DFT results

cubic inverse perovskite Ca$_3$GeO; hybrid DFT (HSE06); cell volume per atom 21.0 Å3/atom [observed: volume 21.14 Å³/atom (diffraction)]
C$_{18}$H$_{10}$F$_2$N$_2$O$_4$ in P$\bar{1}$, triclinic, 1 GPa; HSE06+D3(BJ); cell volume per atom 9.5 Å3/atom [observed: C18H10F2N2O4 (P-1) at ambient pressure: volume 10.92 Å³/atom (293 K, diffraction)]
Xe (xenon) in P6$_3$/mmc, hexagonal, 8 GPa; HSE06+D3; calculated E$_g$ 7.46 eV [observed: Xe (solid) at ambient pressure: band gap 9.3 eV (direct)]
CdSiN$_2$ in I$\bar{4}$2d, tetragonal, (001) in-plane biaxial strain of +1.2%; hybrid DFT (HSE06); calculated direct band gap 3.606 eV; energy difference ΔE with respect to the unstrained lattice 2.228 meV atom⁻¹; half-trace of the in-plane stress tensor (compression negative) 2.554 GPa
ordered Hg$_{0.2}$Mg$_{0.8}$S in I$\bar{4}$, tetragonal, ε_[110] = +3%, uniaxial; DFT (r2SCAN); harmonic average of the effective mass of holes over crystal directions 0.734 m_0; energy difference ΔE with respect to the unstrained lattice 2.862 meV atom⁻¹; uniaxial normal stress (compression negative) 1.370 GPa
Ir$_7$Ni$_3$ in C2/m, monoclinic, (001) in-plane biaxial strain of +0.75%; DFT (r2SCAN) (remark: doubtful); net magnetic moment μ 0.45 μB per atom
L10 FeAu; DFT (PBEsol); ΔH$_f$ 0.17 eV/atom
Eu$_6$FeCoC$_8$ in P$\bar{1}$, triclinic; PET-OMat-S (machine-learned potential); lowest zone-center optical phonon frequency (negative if imaginary) -34.46 1/cm